Calculated properties

We ran PET-OMat-S (machine-learned potential) on rhombohedral NaN3 and found that its ΔH_f is -0.2 eV/atom. In the lab, NaN3 (R-3m) shows a formation enthalpy of 22 kJ/mol (298 K). We ran DFT (PBEsol) on BeO in F-43m and found that its volume is 7 Å3/atom. In experiments on BeO (P63mc), the volume is 6.90 Å³/atom (diffraction). We ran MACE-MPA-0 (machine-learned potential) on WSiC2 in R3m and found that its second-order elastic constant C44 is 71.26 GPa, its polycrystalline Poisson's ratio ν (Hill average) is 0.287, its longitudinal wave velocity of the polycrystalline aggregate is 5.853 km s⁻¹, its polycrystalline shear wave velocity is 3.199 km s⁻¹ and its θ_D from elastic constants is 470.6 K. When hexagonal HfB2 is calculated with PET-MAD-S 1.6 (machine-learned potential), the ΔH_f is -1.1 eV/atom. When it is measured, the formation enthalpy is -80 kcal/mol, or -1.16 eV/atom (298 K). We ran DFT (PBEsol) on LiInSe2 in R-3m and found that its ΔH_f is -0.8 eV/atom. We ran DFT-LDA on K2PdBr4 in P4/mmm (+1% uniaxial strain along [001]) and found that its electron effective mass is 0.63 m_e. We ran r2SCAN meta-GGA on lithium copper germanide (LiCu2Ge) in Fm-3m and found that its volume is 12 Å3/atom. As measured, it has a volume of 12.78 Å³/atom (diffraction). When lithium gold germanide (Li2AuGe) in F-43m is calculated with DFT-LDA, the volume is 14 Å3/atom. Experimentally, Li2AuGe (F-43m) has a volume of 14.68 Å³/atom (diffraction). When GaBAs2 in R-3m is calculated with DFT (PBEsol), the electronic density of states near the Fermi level (within about 0.2 eV) is 0.355 states/eV per atom and the mean magnitude of the group velocity on the Fermi surface is 10.13 10⁵ m/s. We ran DFT (PBEsol) on calcium selenide (CaSe) in Fm-3m (on the lattice of PbSe) and found that its mean distance to the closest neighbouring atom is 3.049 Å and its ⟨d_NN⟩ (Ca site, 6-fold coordination) is 3.049 Å. We ran PBE+D3(BJ) on zinc-blende ZnS (+0.5% uniaxial strain along [111]) and found that its volume is 19 Å3/atom. In the lab, unstrained ZnS (F-43m) shows a volume of 20.51 Å³/atom (diffraction). When HfAlCN in R3m is calculated with DFT (PBEsol), the electronic density of states near the Fermi level (within about 0.2 eV) is 0.051 states/eV per atom, the modulus of rigidity (Hill average) is 109.9 GPa, the modulus of elasticity (Hill average) is 284.4 GPa, the second-order elastic constant C11 is 474.7 GPa, the second-order elastic constant C12 is 130.2 GPa and the second-order elastic constant C13 is 96.22 GPa. When calcium tin germanide (CaSn2Ge2) in P-3m1 is calculated with revPBE+D3(BJ), the electronic density of states near the Fermi level (within about 0.2 eV) is 0.272 states/eV per atom. When body-centered cubic K (+2% uniaxial strain along [110]) is calculated with DFT (PBEsol), the crystallographic density D_x is 0.915 g/cc, the mean distance to the closest neighbouring atom is 4.520 Å, the shortest K–neighbor distance in the first coordination shell is 4.520 Å, the d_max from K to its first coordination shell is 4.521 Å and the ⟨ε_⊥⟩ is -0.988 %. Experimentally, unstrained K (Im-3m) has a density of 0.862 g/cm³ (at STP). We ran PW91 on δ-SnAu (+1.6% biaxial strain in the (11-20) plane, other dimensions held) and found that its electronic density of states near the Fermi level (within about 0.2 eV) is 0.353 states/eV per atom, its mean magnitude of the group velocity on the Fermi surface is 11.24 10⁵ m/s and its direction-averaged in-plane stress σ_ip (positive for tension) is 2.371 GPa. When AlB2-type ZrB2 (at 7.5 GPa) is calculated with DFT (PBEsol), the relative volume change is -2.798 %.